r²SCAN gives Ca4Lu2Mn3Al9 (space group C2) a volume of 20.4 Å³/atom. r²SCAN gives MnTi2F9 (space group P-3m1) a shear modulus of 37 GPa and a Young's modulus of 97 GPa. r²SCAN+rVV10 gives CoAu2Mo2Te5 (space group P2_1/m) a states at Fermi level of 0.15 per eV per atom. r²SCAN predicts that ScGa2N3 (space group P3m1) (spin polarization neglected) has a volume of 10.1 Å³/atom. r²SCAN predicts that LaTm3Se3S3 (space group I2_13) has a bulk modulus of 54 GPa. r²SCAN+U gives CoAlCrO4 (space group Imma) a calculated least direct gap of 2.99 eV. r²SCAN predicts that SrInRuO5 (space group P2_1/c) has a density of 5.94 g/cm³, an energy above competing phases of 128 meV/atom and a cohesive energy of 4.89 eV/atom. r²SCAN+rVV10 predicts that NaHgIn3Sb4 (space group P-43m) has a volume of 32.3 Å³/atom. r²SCAN+U gives ZnMnO2 (space group P3m1) a shear modulus of 32 GPa and a Young's modulus of 90 GPa. r²SCAN+rVV10 gives SrBC2 (space group C2/m) a volume of 13.7 Å³/atom. r²SCAN gives VRhGa2 (space group P4/mmm) a largest atomic moment of 2.00 μB and a lead of parallel spins over the best other order of -267 meV per magnetic atom. r²SCAN+U gives TaMo2O6 (space group P-42_1m) a bulk modulus of 235 GPa. r²SCAN gives BaMn3FeF11 (space group R3) (remark: the magnetic order is undecided) a net moment of 0.62 μB/atom. r²SCAN predicts that Bi2O3 (space group I-43d) has a density of 7.06 g/cm³, an energy above competing phases of 161 meV/atom and a cohesive energy of 3.74 eV/atom. In the lab, Bi2O3 (P21/c) shows a cohesive energy of 1735.6 kJ/mol (298 K, enthalpy of atomisation at 298.15 K). In the lab, Bi2O3 (α (bismite), P21/c) shows a density of 9.371 g/cm³ (298 K, X-ray density). r²SCAN+U predicts that LiCu3Mn5O12 (space group I2_12_12_1) has an energy above competing phases of 22 meV/atom. r²SCAN+rVV10 predicts that BiScSnO5 (space group Pbam) has a density of 7.08 g/cm³, an energy above competing phases of 59 meV/atom and a cohesive energy of 5.40 eV/atom. r²SCAN predicts that the (1 1 1) facet of Mn2Pd (space group Fd-3m) has a surface energy of 0.90 J/m2. PBEsol gives MnFe4N5 (space group I-4) an energy of formation of -0.30 eV/atom. the learned potential PET-MAD, at its own relaxed structure and not DFT's gives anatase hafnia (space group I4_1/amd) a volume in a learned potential, at its own relaxed structure of 14.05 Å³ per atom, a formation energy in a learned potential, at its own relaxed structures of -3.757 eV per atom and an energy above rivals in a learned potential, at its own relaxed structures of 53 meV per atom. When HfO2 (P21/c) is measured, the volume is 11.53 Å³/atom (diffraction). When HfO2 (phase not stated) is measured, the formation enthalpy is -1113 kJ/mol, or -3.845 eV/atom (298 K). r²SCAN predicts that LiMgCo3Sn3 (space group C2/m) has a density of 6.82 g/cm³, a cohesive energy of 3.42 eV/atom and a states at Fermi level of 0.411 per eV per atom. r²SCAN predicts that VCrGe2 (space group Fm-3m) has a calculated band gap of 0.00 eV. r²SCAN+rVV10 predicts that copper monoselenide (CuSe) (space group R-3m) (remark: the crystal is unstable) has an energy given off on taking up O2 of 3.16 eV per molecule. PBEsol+DMFT at 600 K with a fixed double counting, paramagnetic gives V3Co2Ru6Zn (space group P-3m1) (double counting: fixed, bands: pbesol, kelvin: 600) a paramagnet's gap by DMFT of 0.0 eV, a mass enhancement by DMFT of 2.29, an electronic heat capacity coefficient γ by DMFT, per formula unit of 116.6 mJ/(mol K²), a paramagnet's largest lasting local moment along one axis by DMFT of 1.28 μB and a largest instantaneous local moment along one axis by DMFT of 1.79 μB. r²SCAN+rVV10 gives LaSc2NbS6 (space group P-1) (spin polarization neglected) a density of 4.09 g/cm³, a cohesive energy of 5.80 eV/atom and a states at Fermi level of 0.196 per eV per atom.